First-principles data

In the lab, BiS2 (C2/m) shows a band gap of 1.1 eV (monoclinic high-pressure phase, powder, UV-Vis-NIR spectroscopy). We ran HSE06 on BiS2 (bismuth disulfide) (C2/m, No. 12) and found that its calculated electronic band gap is 1.69 eV.

We ran r2SCAN+rVV10 on RbK2Se3 (Amm2) and found that its net magnetic moment μ is 0.00 Bohr magnetons per atom.